DFT results

Be6SiS8 (space group P-42m), temperature: 300, mass of: Si, mass: 216.0 | Boltzmann equation in PET-MAD, on a structure that the potential relaxed and DFT didn't, with Si's mass set to 216 | direction-averaged lattice thermal conductivity κ_lat at room temperature from the phonon BTE with a machine learning potential and one element's atomic mass altered 27.65 W m⁻¹ K⁻¹ | largest eigenvalue of the κ_l tensor at room temperature (Peierls–Boltzmann equation, machine-learned force field, mass of one species rescaled) 31.09 W m⁻¹ K⁻¹ | smallest principal value of the MLIP-based BTE lattice thermal conductivity tensor at room temperature with the mass of one element artificially altered 20.77 W m⁻¹ K⁻¹ | lattice thermal conductivity anisotropy ratio κ_max/κ_min at room temperature (BTE, machine-learned potential, one element's mass changed) 1.50 | MLIP-BTE mean phonon thermal conductivity κ_ph at room temperature with no isotopic disorder and the atomic mass of one element replaced 29.37 W m⁻¹ K⁻¹ | average fractional linewidth Γ/ω at room temperature from the ML-potential phonon BTE with a fictitious mass for one atomic species 0.43 %
Nb2MoSiTe6 (space group Pnma) | r2SCAN+rVV10 | volume per atom 25.9 A^3/atom
Ca2Nb2O6F (space group I4122) | DFT-r2SCAN | volume per atom 12.8 A^3/atom; vs experiment: Ca2Nb2O6F (Fd-3m): volume = 12.95 Å³/atom (diffraction)
RbK4Ba (space group P-3m1) | DFT-r2SCAN | current spin polarisation (positive for majority spin) -10 % | smallest principal plasma frequency 1.17 eV | maximum plasma frequency over all directions 3.49 eV | resistivity scaling figure of merit ρ_0 × λ 35.3 10⁻¹⁶ Ω m² | ρλ along the best axis 25.1 10⁻¹⁶ Ω m² | ρλ along the worst axis 189.5 10⁻¹⁶ Ω m²